Computed values

C14 YOs2 [P63/mmc], -4.5% biaxial strain in the (0001) plane
functional: r²SCAN
density of states within about 0.4 eV of the Fermi level: 0.655 states/eV per atom
energy relative to the unstrained cell: 99.44 meV/atom
mean in-plane stress, positive in tension: -22.18 GPa

alpha-MoSi2 [I4/mmm], pressure: 6 GPa
functional: LAK
volume: 13.2 Å³/atom
lab value: MoSi2 (I4/mmm) at ambient pressure: volume = 13.42 Å³/atom (diffraction)

PbZnTe2 [R-3m]
functional: PET-OMAD-S (machine-learned potential)
remark: without LO-TO splitting
highest zone-center phonon frequency: 119 cm-1

SnSb7 (tin antimonide) [R3m]
functional: LDA
density of states within about 0.2 eV of the Fermi level: 0.321 states/eV per atom

Pd3AgCu2Sn2 [Pm], -0.8% biaxial strain in the (001) plane
functional: WC
volume: 15.6 Å³/atom

VWSi2 [Pmmm]
functional: GGA-PBE
volume: 13.7 Å³/atom

NiAs-type TiAs [P63/mmc]
functional: PET-OMat-S (machine-learned potential)
volume: 17.8 Å³/atom

Mo3P (molybdenum phosphide) [I-42m], -0.75% [001] uniaxial strain
functional: r²SCAN+D3(BJ)-ATM
density of states within about 0.4 eV of the Fermi level: 0.646 states/eV per atom

MgZn2O3 (magnesium zinc oxide) [Cm], +1% [010] uniaxial strain
functional: rigid-ion Morse (force field)
energy relative to the unstrained cell: 0.333 meV/atom
uniaxial stress, positive in tension: 0.908 GPa

Pt-Ag-In compound Pt6AgIn [P4/mmm], +2% isotropic strain within the (110) plane
functional: MACE-MPA-0 (machine-learned potential)
energy relative to the unstrained cell: 10.22 meV/atom
mean in-plane stress, positive in tension: 5.054 GPa

Sn2SSe [P4/mmm], +1.6% uniaxial strain along [100]
functional: WC
remark: without LO-TO splitting
highest zone-center phonon frequency: 100 cm-1

ordered InP0.6As0.4 [R3m]
functional: r²SCAN+D3(BJ)
volume: 26.4 Å³/atom

Ti4S3Se4Te [P3m1]
functional: rev-vdW-DF2
volume: 21.5 Å³/atom

orthorhombic CaCl2 [Pnnm]
functional: GW (G₀W₀@LDA)
calculated band gap: 8.35 eV
lab value: band gap = 10.5 eV (single crystal, XPS and quantum yield)

Si-II
functional: GGA-PBEsol
remark: without LO-TO splitting
highest zone-center phonon frequency: 336 cm-1
lab value: Si (Fd-3m): highest zone-centre phonon = 520 cm⁻¹ (Raman scattering)

Pd2SeTe [P-6m2]
functional: GGA-PBE
bulk modulus: 104 GPa

HfZr2TiO8 (hafnium zirconium titanium oxide) [C222], +3.6% isotropic strain within the (001) plane
functional: PW91
calculated smallest direct gap: 2.968 eV

ordered Si0.5Sn0.5 [P-3m1]
functional: GGA-PBEsol
density of states within about 0.2 eV of the Fermi level: 0.301 states/eV per atom
shear modulus (Hill average): 19.24 GPa
Young's modulus (Hill average): 51.76 GPa
elastic constant C11: 71.61 GPa
elastic constant C12: 46.20 GPa
elastic constant C13: 38.55 GPa

In3P2As [P3m1]
functional: GGA-PBEsol
formation energy: -0.20 eV/atom

KTaO3 (potassium tantalum oxide) [Pm-3m], +2% isotropic strain within the (001) plane
functional: GW (G₀W₀@PBE)
calculated band gap: 3.00 eV
lab value: unstrained KTaO3 (Pm-3m): band gap = 3.4 eV

Mo3Se4Te2 [P-3m1]
functional: GGA-PBE
remark: doubtful: it includes the strain energy of another functional's geometry
formation energy: -0.29 eV/atom

Li8VO6 (lithium vanadium oxide) [R-3]
functional: LDA
largest spin moment on one atom: 0.853 μB

Mo3SnS5Se3 [P3m1], -1% [11-20] uniaxial strain
functional: GFN1-xTB (tight binding)
remark: doubtful: it relaxed to a cell whose proportions differ from the given one's by over 8%
calculated smallest direct gap: 0.389 eV

Ge2ZrTiO6 [P4mm]
functional: LDA
remark: doubtful: it includes the strain energy of another functional's geometry
formation energy: -2.52 eV/atom